First-principles data

Formula  Symmetry  Case  experimental value  Method  Remark  Result
tetragonal ordered AlP0.5As0.25Sb0.25  P-4m2, No. 115  -  -  GFN1-xTB (tight binding)  -  softest optical mode frequency at q = 0 (negative if unstable) 18.44 1/cm
tetragonal Rb2GaF5  P4/mmm, No. 123  keeping the K2GaF5 lattice  -  AK13  -  average high-frequency dielectric constant 1.900; orientationally averaged refractive index in the long-wavelength limit 1.379; birefringence n_∥ − n_⊥ relative to the optic axis 0.025
tetragonal Ba3In2Zn  P4/mmm, No. 123  -  -  GGA-PBEsol  doubtful  DOS within ~0.2 eV of E_F 0.825 states/eV per atom
manganese aluminum boride MAB phase  Cmmm, No. 65  uniaxial ε_[100] = +2%, ε_⊥ = 0  unstrained Mn2AlB2 (Cmmm): band gap 0 eV (metallic, no gap)  r²SCAN  -  calculated energy gap 0.00 eV